We ran rev-vdW-DF2 on PtSn4S10 (P-3m1) and found that its average volume per atom is 22.0 Å³ per atom. We ran PBEsol on CuAu5In2 (Pmm2) and found that its average volume per atom is 17.3 Å³ per atom. We ran PBEsol on Ti3VPt2Si3 (P3m1) and found that its average volume per atom is 16.6 Å³ per atom. We ran PET-OMat-S (machine-learned potential) on ZrMo5 (Cmmm) and found that its average volume per atom is 16.6 Å³ per atom. We ran r²SCAN on Ta2Co (I4/mcm) (-1.5% [110] uniaxial strain) and found that its average volume per atom is 15.3 Å³ per atom. In the lab, unstrained Ta2Co (I4/mcm) shows a volume of 15.49 Å³/atom (diffraction). When Mo3S4Se2 (Cm) (-1.5% biaxial strain in the (001) plane) is calculated with r2SCAN+D3(BJ), the average volume per atom is 18.3 Å³ per atom. We ran r²SCAN on Au7Al (I4/mmm) and found that its average volume per atom is 17.2 Å³ per atom. When Mn2B (I4/mcm) is calculated with r²SCAN, the average volume per atom is 8.6 Å³ per atom. As measured, it has a volume of 9.29 Å³/atom (diffraction).